crystal & space group & case & theory & remark & result & measured \\
\hline
Ga$_2$B$_2$N$_3$As & P3m1 & pressure: 4 GPa & LDA & - & atomic volume 11.0 Å³/atom & - \\
Mn$_5$Co$_6$Si & Immm & biaxial ε$_∥$ = +3%, (001) plane & MACE-MPA-0 (machine-learned potential) & - & E$_{strain}$ 22.40 meV per atom; direction-averaged in-plane stress σ$_{ip}$ (positive for tension) 9.615 GPa & - \\
In$_8$AlGaAs$_{10}$ & Cm & - & r2SCAN & - & atomic volume 27.2 Å³/atom & - \\
Pb$_2$CdSnS$_4$ & P4/mmm & - & PET-MAD-S 1.6 (machine-learned potential) & - & energy per atom referenced to the P4mm atomic arrangement 11.99 meV per atom & - \\
PbMn2F6 & P-31m & spins ferromagnetic & LAK & - & calculated band gap E$_g$ 2.72 eV & - \\
ScPdGa & P6$_3$/mmc & - & PBEsol+DMFT & - & calculated band gap E$_g$ 0.00 eV & - \\
MgNb$_3$Ir$_2$NiIn$_2$ & Amm2 & - & HSE06 & - & calculated band gap E$_g$ 0.00 eV & - \\
VPd$_2$Au & R-3m & - & r2SCAN & - & E$_f$ -0.15 eV atom⁻¹ & - \\
Pd$_3$TiTeSe$_7$ & Cm & - & HSE06+D3(BJ) & - & calculated band gap E$_g$ 0.00 eV & - \\
D022 NbPd$_3$ & I4/mmm & biaxial ε$_∥$ = +1.5%, (110) plane & r2SCAN & - & density of states within about 0.2 eV of the Fermi energy 0.463 states/eV per atom; Fermi velocity averaged over the Fermi surface 4.675 10⁵ m/s; E$_{strain}$ 7.949 meV per atom; direction-averaged in-plane stress σ$_{ip}$ (positive for tension) 5.557 GPa & - \\
In$_3$AlO$_6$ & Cmc2$_1$ & - & MS0 & doubtful: it includes the strain energy of another functional's geometry & E$_f$ -2.03 eV atom⁻¹ & - \\
FeCo3B2 & Fmm2 & - & SOGGA & - & net magnetic moment μ 0.91 Bohr magnetons per atom & - \\
Bi8O8Te3S & P4/mmm & +1.5% shear strain between [110] and [001] & HSE06 & - & calculated band gap E$_g$ 0.26 eV & - \\
Lu$_2$AsSb & R-3m & - & SevenNet-l3i5 (machine-learned potential) & without LO-TO splitting & highest optical phonon frequency at Γ 160 cm^-1 & - \\
Re$_2$GaC & P6$_3$/mmc & pressure: 2.5 GPa & PBEsol & - & density of states within about 0.2 eV of the Fermi energy 0.793 states/eV per atom & - \\
CaAuGa$_6$ & P4/mmm & biaxial ε$_∥$ = +1.5%, (001) plane & PBEsol & - & atomic volume 19.8 Å³/atom & - \\
Zr$_2$Ag$_2$Ga$_3$Sn & Fmmm & - & r2SCAN & - & atomic volume 18.4 Å³/atom & - \\
Sr2Pb2Mg2P2BiSb & Cm & on the lattice of Sr2Ca2Mg2P2BiSb & BLYP & doubtful & conduction-band effective mass 0.43 m₀ & - \\
VFe2Pd6 & Fmmm & -3% uniaxial strain along [001] & PBEsol & doubtful & density of states within about 0.2 eV of the Fermi energy 0.785 states/eV per atom; spin polarization P close to the Fermi level -45.01 %; maximum local spin moment 2.863 μ_B; E$_{strain}$ 5.145 meV per atom; σ (uniaxial, tension positive) -3.882 GPa & - \\
LiLa2NbO6 & P21/c & +0.5% uniaxial strain along [001] & r2SCAN & - & lattice parameter a 5.619 angstrom; lattice parameter b 5.752 angstrom; cell length c 9.750 angstrom; density 6.106 g/cc; mean nearest-neighbor separation 2.084 angstrom; shortest bond length from La to its first coordination sphere 2.386 angstrom & LiLa2NbO6 (P21/c): a = 5.616, b = 5.767 Å (293 K, neutron powder diffraction, on the paper's own axes) \\
Ba2CaMoO6 & I4/m & - & PBEsol & - & density 5.822 g/cc; mean nearest-neighbor separation 2.122 angstrom; lattice parameter a 5.867 angstrom; cell length c 8.397 angstrom; mean bond length between the Mo site and its 6 nearest neighbours 1.921 angstrom & a = 5.906, c = 8.388 Å (tetragonal tilted double perovskite (a0a0c-), 100 K, synchrotron X-ray powder diffraction) \\
CaPb$_2$Nb$_3$O$_9$ & P-3m1 & - & r2SCAN & - & density 7.372 g/cc; mean nearest-neighbor separation 2.177 angstrom; lattice parameter a 5.729 angstrom; cell length c 6.951 angstrom; mean bond length between the Pb site and its 12 nearest neighbours 2.868 angstrom & - \\
BaSrCo$_4$O$_8$ & P-3 & - & OFR2 & - & net magnetic moment μ 0.00 Bohr magnetons per atom & - \\
Cu$_4$Si & I4/m & uniaxial ε_[110] = +1%, ε$_⊥$ = 0 & HSE12 & - & density of states within about 0.2 eV of the Fermi energy 0.163 states/eV per atom & - \\